When HgI2 (Cmc21) is measured, the volume is 40.75 Å³/atom (diffraction). PBE+MBD-FI predicts that yellow HgI2 (Cmc21) (scheme: MBD-FI, parts: molecules) has an average atomic volume at the PBE+MBD-FI level of theory of 42.32 Å³/atom and an E_latt (PBE+MBD-FI) of 64.2 kJ mol⁻¹. Measurements on IrS2 (orthorhombic, Pnma) find a formation enthalpy of -133.1 kJ/mol (298 K). r2SCAN meta-GGA predicts that orthorhombic IrS2 (Pnma) has an enthalpy of formation of -0.43 eV per atom.